First-principles data

HSEsol run on Fe2 S6 Y1 (P-31m, No. 162) finished: magnetic moment per atom = 0.1 Bohr magnetons per atom
PBEsol+SOC run on Fe2 Mn1 Nb3 (P4/mmm, No. 123) finished: magnetic moment per atom = 0.3 Bohr magnetons per atom
SCAN run on L10 PtFe (P4/mmm) (remark: not the ground state) finished: magnetic moment per atom = 0.0 Bohr magnetons per atom [expt.: net moment = 1.7 μB/atom]
optB88-vdW run on D022 VPt3 finished: magnetic moment per atom = 0.2 Bohr magnetons per atom [expt.: saturation moment per atom = 0.025 μB (4.2 K, high-field magnetization to 150 kOe)]
HSE06 hybrid DFT run on Ge1 Mn3 Te4 (I-42m, No. 121) (remark: not the ground state) finished: magnetic moment per atom = 1.9 Bohr magnetons per atom
r2SCAN meta-GGA run on Co10 Mn8 Ni1 Pd1 (I4/mmm, No. 139), biaxially strained by -1.2% in the (001) plane finished: magnetic moment per atom = 1.9 Bohr magnetons per atom
mBJ run on Ag1 Mn1 Na1 Te2 (Cm, No. 8), at 1.5 gigapascals finished: magnetic moment per atom = 0.0 Bohr magnetons per atom
rVV10 run on TiVS2Se2 (P-6m2) finished: magnetic moment per atom = 0.1 Bohr magnetons per atom
DFT (PBEsol) run on Ca2 Mg1 O6 Rh1 (R-3, No. 148), biaxially strained by -3.6% in the (0001) plane (remark: not the ground state) finished: magnetic moment per atom = 0.0 Bohr magnetons per atom
r²SCAN+rVV10 run on Pt3Ni4 (R3) finished: magnetic moment per atom = 0.6 Bohr magnetons per atom
DFT (PBEsol) run on Co1 Cr1 Fe2 (I-4m2, No. 119) (remark: doubtful) finished: magnetic moment per atom = 0.3 Bohr magnetons per atom
TASK run on KFeSe2 (C2/c), -1.5% biaxial strain in the (001) plane finished: magnetic moment per atom = 0.0 Bohr magnetons per atom
DFT (PBEsol) run on Co1 Ni2 Ru5 (I4/mmm, No. 139), at 16 gigapascals finished: magnetic moment per atom = 0.2 Bohr magnetons per atom
mTASK run on Ba3 Hf1 Mn1 O9 Ti1 (P3m1, No. 156) finished: magnetic moment per atom = 0.2 Bohr magnetons per atom
HSE06 hybrid DFT run on F3 K1 Mn1 (I4/mcm, No. 140), +3% strain along [001], no Poisson relaxation (remark: not the ground state) finished: magnetic moment per atom = 1.0 Bohr magnetons per atom
WC run on CrPd3 (I4/mmm) finished: magnetic moment per atom = 0.7 Bohr magnetons per atom
HSE06 hybrid DFT run on F6 Ti1 Y1 (Fm-3m, No. 225), biaxially strained by +0.5% in the (110) plane finished: magnetic moment per atom = 0.1 Bohr magnetons per atom
HISS run on Ag1 P2 U1 (I4/mmm, No. 139) finished: magnetic moment per atom = 0.6 Bohr magnetons per atom
HSE06 hybrid DFT run on Ag1 Al1 Pt1 Ru1 (F-43m, No. 216) finished: magnetic moment per atom = 0.5 Bohr magnetons per atom
TASK run on Cr4Al3 (I4/mmm), +1.6% biaxial strain in the (001) plane, other dimensions held (remark: doubtful) finished: magnetic moment per atom = 0.1 Bohr magnetons per atom
r2SCAN meta-GGA run on Co3 Fe1 Ti4 (P4/mmm, No. 123) (remark: doubtful) finished: magnetic moment per atom = 0.3 Bohr magnetons per atom
DFT-LDA run on SrMnAl6 (P4/mmm) finished: magnetic moment per atom = 0.3 Bohr magnetons per atom
DFT (PBEsol) run on Rb2CuNiCl6 (P-3m1), +2% biaxial strain in the (0001) plane finished: magnetic moment per atom = 0.2 Bohr magnetons per atom
rVV10 run on MnGeSe4 (C2/m), spins ferromagnetic finished: magnetic moment per atom = 0.4 Bohr magnetons per atom